First-principles data

Task: estimate the DFT (r2SCAN) result for Fe1 Mn2 Na3 O10 Sc3 Zn1 (space group Cm, monoclinic).
Answer: volume per atom 11.9 Å^3/atom

Q: What does DFT (r2SCAN) give for Ag3 Ga1 O5 Si1 (space group P-1, triclinic)?
A: The volume per atom is 13.7 Å^3/atom.

Task: estimate the DFT (r2SCAN) result for Ag1 F4 N1 O1 (space group P4/ncc, tetragonal).
Answer: volume per atom 14.4 Å^3/atom

Task: estimate the DFT (r2SCAN) result for K3Ta2TcO8F (space group Cmmm).
Answer: volume per atom 12.8 Å^3/atom

Task: estimate the DFT (r2SCAN) result for Al1 Ge1 Mg1 N3 (space group P61, hexagonal).
Answer: volume per atom 11.2 Å^3/atom

Q: What does r2SCAN+U give for ZnSc2CrO6 (space group P-1)?
A: The volume per atom is 11.9 Å^3/atom.

Task: estimate the r2SCAN+rVV10 result for F1 Ga1 Pt2 Se5 (space group P-3m1, trigonal).
Answer: volume per atom 21.7 Å^3/atom

Q: What does hybrid DFT (HSE06) give for Mn1 N2 Sc1 (space group I41/amd, tetragonal)?
A: The volume per atom is 10.6 Å^3/atom.

Q: What does r2SCAN+rVV10 give for Al2 Mg1 O6 Ti1 (space group R-3, rhombohedral)?
A: The volume per atom is 9.3 Å^3/atom.

Task: estimate the DFT (r2SCAN) result for Cu2IBr (space group C2/m).
Answer: volume per atom 28.7 Å^3/atom

Task: estimate the DFT (r2SCAN) result for La2 O6 Pd1 Si1 (space group P212121, orthorhombic).
Answer: volume per atom 14.2 Å^3/atom

Q: What does DFT (r2SCAN) give for LaAlO3 (space group P-1)?
A: The volume per atom is 14.3 Å^3/atom.
Measurements on LaAlO3 (Pm-3m) find a volume of 11.11 Å³/atom (diffraction).

Task: estimate the DFT (r2SCAN) result for Cu1 Ni4 Pd3 (space group P4mm, tetragonal).
Answer: volume per atom 12.4 Å^3/atom

Task: estimate the r2SCAN+U result for Co3MnF12 (space group P-1).
Answer: volume per atom 11.9 Å^3/atom

Task: estimate the DFT (r2SCAN) result for La1 Mo1 N3 (space group P4mm, tetragonal).
Answer: volume per atom 13.7 Å^3/atom

Task: estimate the DFT (r2SCAN) result for Ga2 O6 Ti1 Zn1 (space group P1, triclinic).
Answer: volume per atom 10.7 Å^3/atom